DFT results

NiPS3 in C2/m, +1% biaxial strain in the (001) plane
functional: vdW-DF-cx
largest spin moment on one atom: 1.016 μB
measured: unstrained NiPS3 (monoclinic layered honeycomb, C2/m): ordered moment 1.05 μB (for Ni, quoted from earlier experiment)

Hf2SSe3 in P3m1
functional: DFT-LDA
remark: doubtful: the gap is so narrow that the bands may be crossed or inverted
computed smallest direct gap: 1.078 eV
measured: Hf2SSe3 (alloy, P-3m1): band gap 1.35 eV (300 K, optical absorption edge)

Mg2CdZn5Se8 in R3m, -2% biaxial strain in the (0001) plane
functional: DFT (PBEsol)
computed band gap: 1.03 eV

InGaSe2 in P4/mmm
functional: DFT (PBEsol)
density: 6.323 g/cm³
mean distance to the nearest neighbour: 2.799 Å
lattice constant a: 4.009 Å
lattice constant c: 5.598 Å
mean distance from the Se site to its 6 nearest neighbours: 2.823 Å

fcc Ir
functional: DFT (PBE)
density of states within about 0.2 eV of the Fermi level: 0.983 states/eV per atom
mean Fermi velocity: 7.419 10⁵ m/s
Drude plasma energy (mean over directions): 10.37 eV
resistivity times mean free path, ρλ (mean over directions): 3.752 10⁻¹⁶ Ω m²
measured: Ir (Fm-3m): product of resistivity and mean free path 3.8 10⁻¹⁶ Ω m² (film, 295 K, by Fuchs' model, Fuchs-Sondheimer fit of resistivity against thickness)

SrFe2SnO6 in P4/mmm
functional: DFT (PBEsol)
net magnetic moment: 0.68 μB/atom

TiZr5N6 in C2/m
functional: PET-MAD-S 1.6 (machine-learned potential)
formation energy: -1.95 eV/atom

GaP in P6_3/mmc
functional: r2SCAN+rVV10
bulk modulus: 43 GPa
measured: GaP (F-43m): bulk modulus 89.8 GPa (adiabatic, ultrasonic)

Sr2RuSnO6 in P4/mbm
functional: DFT (PBEsol)
volume: 12.5 Å³/atom

WMoSe4, two-dimensional structure, +1.6% biaxial strain in its plane
functional: HSE06@PBE
electron affinity: 3.58 eV

W4S7Te in Cm, +1.6% uniaxial strain along [100]
functional: GLLB-SC
hole mass (harmonic mean over directions): 0.728 m_e

GeSi3 in C2/m, at 3 GPa
functional: DFT (PBEsol)
computed band gap: 0.36 eV

CaRu2ZrO6 in R32, at 5 GPa
functional: DFT (PBEsol)
volume: 10.6 Å³/atom

Sc4In3YN8 in Pm, +1.6% biaxial strain in the (001) plane
functional: revTPSS
energy relative to the unstrained cell: 6.862 meV/atom
mean in-plane stress, positive in tension: 6.269 GPa

rhombohedral CdTiO3, -1% biaxial strain in the (0001) plane
functional: DFT (PBEsol)
computed band gap: 2.96 eV
measured: CdTiO3 (R-3): band gap 4.03 eV (film, 174.85 nm, UV-Vis transmission)

Li2PtCd in F-43m
functional: r2SCAN meta-GGA
formation energy: -0.48 eV/atom

3R-CaSi2 in R-3m, +1.2% biaxial strain in the (0001) plane
functional: DFT (PBE)
volume: 22.9 Å³/atom
measured: unstrained CaSi2 (P-3m1): volume 22.25 Å³/atom (diffraction)

In2GaSe3 in Immm
functional: DFT (PBE)
volume: 24.6 Å³/atom

AgAlO2 in P3m1
functional: DFT (PBEsol)
volume: 12.3 Å³/atom
measured: AgAlO2 (P63/mmc): volume 11.09 Å³/atom (diffraction)

Eu3MnTa2O9 in P-3m1
functional: PBE+U
net magnetic moment: 1.07 μB/atom

MgSnO2 in P2_1/m, -0.5% uniaxial strain along [010]
functional: r2SCAN0
computed smallest direct gap: 4.003 eV

Sr2CrReO6 in Fm-3m, +1.2% biaxial strain in the (110) plane
functional: DFT (PBE)
remark: doubtful
computed band gap: 0.00 eV
measured: Sr2CrReO6 (Fm-3m): band gap 0.21 eV (film, optical absorption and electrical transport)

6H-SiC in P63mc
functional: HSE06@PBE
computed band gap: 2.97 eV
measured: band gap 3.0 eV (6H, 300 K)

tetragonal CsAuCl3 perovskite in I4/mmm
functional: DFT (PBEsol)
remark: without LO-TO splitting
highest zone-center phonon frequency: 335 cm-1